Ba2BiO6Sc [Fm-3m] by GGA-PBEsol => volume 14.6 Å³/atom
ClHoO4Sb2 [P4/mmm] by GGA-PBEsol => volume 15.2 Å³/atom
PtZn7 [Fm-3m], +1.5% biaxial strain in the (110) plane by WC (remark: doubtful: the k-mesh, or the interpolation on it, may be too coarse) => volume 13.8 Å³/atom
I5RbZn2 [C2] by HSE06 hybrid DFT => volume 44.3 Å³/atom
F4O2Os [P61], +1.5% biaxial strain in the (0001) plane by HSE06+D3(BJ) => volume 14.8 Å³/atom
N2Zn3 [P63/mmc] by SCAN+rVV10 => volume 11.5 Å³/atom
BIr6Y2 [Fm-3m], +1% biaxial strain in the (001) plane by GGA-PBEsol => volume 15.2 Å³/atom
Mn2Mo3Pt2Ni3 [P4/mmm] by MACE-MPA-0 (machine-learned potential) => volume 13.8 Å³/atom
In3GaAl3P7 [R3m], -2% biaxial strain in the (0001) plane by r2SCAN meta-GGA => volume 21.9 Å³/atom
GeN2Ti3 [P63/mmc] by GGA-PBEsol => volume 11.4 Å³/atom
CaAl2As2 [R-3m] by DFT-LDA => volume 22.4 Å³/atom
Cl6In2KY [R3], R3 order with 70% unlike pairs by HSE06 hybrid DFT (remark: doubtful: it relaxed to a cell whose proportions differ from the given one's by over 8%) => volume 34.4 Å³/atom
Mg2PbSrTe4 [P2/m] by WC => volume 30.5 Å³/atom
Bi2O9Si3 [P63/m], at 4 GPa by PET-MAD-S 1.6+D3(BJ) (machine-learned potential) => volume 12.8 Å³/atom
Ni2Se3 [R-3], -0.5% biaxial strain in the (0001) plane by GGA-PBEsol => volume 16.5 Å³/atom
AgCl4K2Rb [P2/m] by HSE06 hybrid DFT => volume 31.7 Å³/atom
AlLaO6P2 [R-3m], at 5 GPa by r2SCAN meta-GGA => volume 11.1 Å³/atom
B2 PdTi, at 5 GPa by r2SCAN meta-GGA => volume 15.3 Å³/atom; vs measured: PdTi (Pm-3m) at ambient pressure: volume 16.08 Å³/atom (diffraction)
AgClH2O [Pmma], +2% biaxial strain in the (001) plane by r2SCAN+D4 => volume 13.7 Å³/atom
Ir2RuTi [P4/mmm] by r2SCAN meta-GGA => volume 14.3 Å³/atom
Co6TaTi5 [Cmmm], at 5 GPa by EAM (force field) => volume 13.7 Å³/atom
AgCoW2 [Pmm2], at 6 GPa by EAM (force field) => volume 15.5 Å³/atom
Ni2ScSi3 [I4/mmm], +3% uniaxial strain along [100] by N12 => volume 13.8 Å³/atom
AlCu2Y [Fm-3m] by HSE06 hybrid DFT => volume 16.9 Å³/atom